First-principles data

| Crystal | Symmetry | System | Method | Remark | Total magnetic moment per atom [μB/atom] | experiment |
|---|---|---|---|---|---|---|
| CoPt3 | Pm-3m | +3.6% shear strain between [110] and [001] | LDA | - | 0.63 | unstrained Co0.25Pt0.75 (Pm-3m): saturation moment per atom 0.61 μB |
| EuLaPo2 | P4/mmm | applied [001]–[100] shear of +0.75% | PBEsol | - | 1.76 | - |
| HgMn3Te4 | R3m | - | HSE06 | not the ground state | 1.88 | - |
| B2 CoTi | Pm-3m | applied [001]–[110] shear of +2.25% | LDA | - | 0.00 | - |
| MnBeGeSiAs4 | I-4 | - | HISS | - | 0.62 | - |
| CuMn3 | Pm-3m | using the Mn3Pt cell parameters | optB88-vdW | - | 0.54 | - |
| alpha-O | - | - | r2SCAN+D3(BJ) | - | 1.00 | - |
| AgCrSe4 | P2/m | - | GAM | - | 0.00 | - |